Computed values

Experimentally, Pt3Y (Pm-3m) has a = 4.075 Å (ordered Cu3Au type). Within vdW-DF-cx, L12 Pt3Y (space group Pm-3m, No. 221) is found to have a unit cell dimension a of 4.073 Å.
CrOCl (space group Pmmn, No. 59) was studied in HSEsol, where its atomic volume equals 17 Å^3/atom.
Within DFT (r2SCAN), CdNa2Ge2S6 (space group Cc, No. 9) is found to have a formation energy per atom of -0.8 eV/atom.
Within B3LYP, Pt2B (space group P6_3/mmc, No. 194) is found to have a total magnetic moment per atom of 0.0 μ_B/atom.
In experiments on VCu2RbS4 (Ama2), a = 7.382, b = 18.187, c = 5.413 Å (293 K, diffraction, on the paper's own axes). Within LAK, VCu2RbS4 (space group Ama2, No. 40) is found to have a unit cell dimension a of 7.513 Å, a b-axis lattice constant of 18.380 Å and a c-axis lattice parameter of 5.469 Å.
In experiments on CuHgSe2O6 (P21/c), the volume is 14.51 Å³/atom (293 K, diffraction). CuHgSe2O6 (space group P2_1/c, No. 14) was studied in r2SCAN0, where its atomic volume equals 15 Å^3/atom.
In experiments on CrNaSi2O6 (C2/c), the ordered moment is 2.3 μB (for Cr). Within DFT (r2SCAN), kosmochlor (CrNaSi2O6) is found to have a site-resolved spin magnetic moment of Cr of 2.40 Bohr magnetons.
In the lab, HoPO4 (I41/amd) shows a highest zone-centre phonon of 1055 cm⁻¹ (295 K, micro-Raman). Within revPBE, HoPO4 (space group I41/amd) (remark: without LO-TO splitting) is found to have a highest phonon wavenumber at q = 0 (without LO–TO splitting) of 999 1/cm.
Measurements on Li2SiO3 (Cmc21) find a formation enthalpy of -1649.5 kJ/mol (orthorhombic, 298.15 K). Li2SiO3 (space group Cmc21) was studied in r2SCAN+rVV10, where its formation energy per atom equals -2.8 eV/atom.
Within r2SCAN+D4, CdEuGeS4 (space group Ama2, No. 40) is found to have a site-resolved spin magnetic moment of Eu of 6.83 Bohr magnetons.
Experimentally, Sb2O3 (Fd-3m) has a formation enthalpy of -715.9 kJ/mol, or -1.484 eV/atom (298 K, Kubaschewski thermochemical tables). Within r2SCAN+rVV10, corrected for spin-orbit coupling, senarmontite (Sb2O3) is found to have a formation energy per atom of -1.4 eV/atom.
In experiments on MgCO3 (R-3c), the bulk modulus is 114 GPa (Voigt-Reuss-Hill average of ultrasonic constants). Within revPBE+D3, Reuss's bound, as under hydrostatic pressure, calcite-type MgCO3 is found to have a bulk elastic modulus of 100 GPa.